DFT results

Compound & Symmetry & Functional & Bulk modulus B [GPa] & experimental value \\
\hline
IrLaRh & No. 74 & PET-OMat-S (machine-learned potential) & 145 & - \\
AlPd$_2$Zn & No. 123 & HSE06 & 151 & - \\
ReAlGe & P4/nmm & PBEsol & 206 & - \\
AuCl$_3$Cs$_4$ & No. 221 & MACE-MPA-0 (machine-learned potential) & 12 & - \\
KLiO & No. 139 & PBEsol & 30 & - \\
MgPbSnTe$_3$ & No. 44 & PBEsol & 47 & - \\
BGa$_3$P$_4$ & No. 25 & PET-MAD-S 1.6 (machine-learned potential) & 93 & - \\
AlBaF$_6$ & No. 225 & LDA & 53 & - \\
MgPb$_4$Te$_3$SSe & Cm & PBEsol & 48 & - \\
Co$_3$Zn & No. 123 & MACE-MPA-0 (machine-learned potential) & 170 & - \\
I$_6$InNaSr$_2$ & No. 146 & PBEsol & 16 & - \\
CY$_5$ & No. 166 & rVV10 & 50 & - \\
Al$_2$Ru$_3$Ta & No. 65 & PET-OMat-S (machine-learned potential) & 219 & - \\
Hf$_2$Si$_2$TiZr & No. 42 & PBEsol & 143 & - \\
LuN$_2$OTa & No. 26 & PBEsol & 171 & - \\
Ta3V2W & Cmmm & PET-MAD-S 1.6 (machine-learned potential) & 162 & - \\
Sc2ZrZn & P4/mmm & PET-MAD-S 1.6 (machine-learned potential) & 65 & - \\
Ca2Zn3 & P-3m1 & PBEsol & 32 & - \\
MoSi$_6$W$_2$ & No. 69 & PBEsol & 228 & - \\
As$_3$BIn$_4$Sb$_2$ & No. 8 & PET-OMat-S (machine-learned potential) & 50 & - \\
CdHg$_3$MgO$_5$ & No. 1 & PBEsol & 81 & - \\
Co$_2$CuZr$_2$ & No. 71 & EAM (force field) & 139 & - \\
Au$_2$HgSeSnTe$_3$ & No. 8 & PBEsol & 48 & - \\
AlO$_3$Sc & No. 221 & SevenNet-l3i5 (machine-learned potential) & 219 & AlO3Sc (Pnma): bulk modulus = 218 GPa (isothermal equation of state from diffraction to 5.2 GPa) \\
Ca2HfZrP4 & P2/m & MACE-MPA-0 (machine-learned potential) & 78 & - \\
Ag$_2$BeS$_4$Si & No. 82 & PET-OMat-S (machine-learned potential) & 68 & - \\
MgPtV$_6$ & No. 200 & PBEsol & 187 & - \\
Mg$_3$Si$_4$Y$_2$Zn & No. 69 & PBEsol & 78 & - \\
AlSi$_2$Sr & No. 164 & PBEsol & 59 & - \\
RbNaMg2Bi2 & P4mm & SG4 & 16 & - \\
O$_9$Sr$_3$Y$_4$ & No. 146 & SevenNet-0 (machine-learned potential) & 106 & - \\
AsITe & No. 156 & LDA & 29 & - \\